{"formula": "monoclinic oxygen", "sg": "C2/m, monoclinic", "case": "at 4.5 GPa", "xc": "r2SCAN+D3(BJ)", "remark": "doubtful", "reciprocal of the direction-averaged inverse hole effective mass [m0]": 2.077}
{"formula": "orthorhombic MnPd₅", "sg": "Cmmm, orthorhombic", "xc": "DFT (LDA)", "net magnetization [Bohr magnetons per atom]": 0.77}
{"formula": "rhombohedral In₅Ga₂NSb₆", "sg": "R3m, rhombohedral", "xc": "DFT-PBEsol", "computed bandgap [eV]": 0.00}
{"formula": "tetragonal RuCu₈", "sg": "I4/mmm, tetragonal", "xc": "OFR2", "DOS near EF (about ±0.2 eV) [states/eV per atom]": 0.688}
{"formula": "orthorhombic Ga₄SnSb₂Te", "sg": "Fmm2, orthorhombic", "case": "+0.8% biaxial strain in the (001) plane", "xc": "Hartree-Fock", "strain energy per atom [meV atom⁻¹]": 1.205, "mean in-plane normal stress in the tension-positive convention [GPa]": 0.787}
{"formula": "monoclinic HfTaSeTe₃", "sg": "Pm, monoclinic", "case": "+1% biaxial strain in the (001) plane", "xc": "r2SCAN+rVV10", "unit-cell edge length a [Å]": 6.595, "length of lattice vector b [Å]": 3.799, "c lattice constant [Å]": 6.678, "theoretical density [g/cm3]": 8.150, "average distance from each atom to its closest neighbor [Å]": 2.725, "shortest Se–X distance (X in the first shell) [Å]": 2.629}
{"formula": "rhombohedral Pd₄Ni", "sg": "R3̄m, rhombohedral", "case": "spins alternating (11-20) planes", "xc": "DFT (r2SCAN)", "net magnetization [Bohr magnetons per atom]": 0.00}
{"formula": "Sr3Ru2O7", "sg": "I4/mmm", "case": "+2% biaxial strain in the (110) plane", "xc": "DFT-PBEsol", "DOS near EF (about ±0.4 eV) [states/eV per atom]": 0.573, "electron spin polarization in an energy window around EF [%]": -1.07, "largest single-site spin moment (m_max) [Bohr magnetons]": 0.632}
{"formula": "cubic BaTlO₃", "sg": "Pm3̄m, cubic", "xc": "DFT-PBEsol", "DOS near EF (about ±0.2 eV) [states/eV per atom]": 0.387, "Voigt–Reuss–Hill shear modulus [GPa]": 52.00, "Hill-averaged Young's modulus [GPa]": 134.2, "single-crystal elastic constant C11 [GPa]": 200.2, "single-crystal elastic constant C12 [GPa]": 59.60, "single-crystal elastic constant C44 [GPa]": 42.42}
{"formula": "cubic FeCu₇", "sg": "Fm3̄m, cubic", "xc": "vdW-DF2", "remark": "not the ground state", "computed bandgap [eV]": 0.00}
{"formula": "tetragonal Ni₉Al₂Si", "sg": "P4/mmm, tetragonal", "case": "at 1.5 GPa", "xc": "DFT (LDA)", "DOS near EF (about ±0.4 eV) [states/eV per atom]": 0.974}
{"formula": "hexagonal PdTiNi₂Ge₂", "sg": "P6̄m2, hexagonal", "xc": "DFT-PBEsol", "atomic volume [A^3/atom]": 13.5}
{"formula": "Cr2B3", "sg": "Cmcm", "case": "+1% uniaxial strain along [010]", "xc": "DFT (r2SCAN)", "unit-cell edge length a [Å]": 2.906, "length of lattice vector b [Å]": 18.29, "c lattice constant [Å]": 2.930, "theoretical density [g/cm3]": 5.818, "average distance from each atom to its closest neighbor [Å]": 1.911, "shortest B–X distance (X in the first shell) [Å]": 1.704, "measured": "Cr2B3 (Cmcm): a = 3.018, b = 18.13, c = 2.951 Å (powder, X-ray diffraction, on the paper's own axes); unstrained Cr2B3 (Cmcm): density 5.6 g/cm³ (theoretical density)"}
{"formula": "tetragonal Rb₂TlCl₅", "sg": "I4mm, tetragonal", "xc": "DFT (r2SCAN)", "formation enthalpy [eV/atom]": -1.57}
{"formula": "monoclinic Al₆NP₃As₂", "sg": "Pm, monoclinic", "xc": "MACE-MPA-0+D3(BJ) (machine-learned potential)", "atomic volume [A^3/atom]": 18.9}
{"formula": "Zr3Nb3Ir2", "sg": "Pmm2", "xc": "DFT (LDA)", "DOS near EF (about ±0.2 eV) [states/eV per atom]": 0.855}
{"formula": "cubic Rb₃VTe₄", "sg": "I4̄3m, cubic", "xc": "DFT (LDA)", "remark": "without LO-TO splitting", "highest Γ-point phonon frequency [cm^-1]": 305}
{"formula": "tetragonal Ga₃BP₄", "sg": "I4̄2m, tetragonal", "xc": "M06-SX", "computed bandgap [eV]": 1.92}
{"formula": "trigonal V₂IrNi₂Si₄", "sg": "P3m1, trigonal", "xc": "DFT-PBEsol", "theoretical density [g/cm3]": 6.866, "average distance from each atom to its closest neighbor [Å]": 2.362, "unit-cell edge length a [Å]": 3.827, "c lattice constant [Å]": 9.988, "average of the 8 shortest interatomic distances from the Ir site [Å]": 2.462}
{"formula": "monoclinic Cu₄NiSn", "sg": "C2, monoclinic", "xc": "hybrid DFT (HSE06)", "remark": "without LO-TO splitting", "highest Γ-point phonon frequency [cm^-1]": 236}
{"formula": "tetragonal VCoGe₂", "sg": "P4/nmm, tetragonal", "case": "+0.5% biaxial strain in the (001) plane", "xc": "hybrid DFT (HSE06)", "DOS near EF (about ±0.2 eV) [states/eV per atom]": 0.401, "strain energy per atom [meV atom⁻¹]": 0.683, "mean in-plane normal stress in the tension-positive convention [GPa]": 1.572}
{"formula": "monoclinic LiIn₂Se₃I", "sg": "Cm, monoclinic", "xc": "MGGAC", "computed direct band gap [eV]": 2.455}
{"formula": "VPbO2", "sg": "R-3m", "case": "spins parallel", "xc": "hybrid DFT (HSE06)", "DOS near EF (about ±0.4 eV) [states/eV per atom]": 0.320, "electron spin polarization in an energy window around EF [%]": 77.10, "largest single-site spin moment (m_max) [Bohr magnetons]": 1.524}
{"formula": "rhombohedral LaPt₁₂B₆", "sg": "R3̄m, rhombohedral", "xc": "hybrid DFT (HSE06)", "formation enthalpy [eV/atom]": -0.45}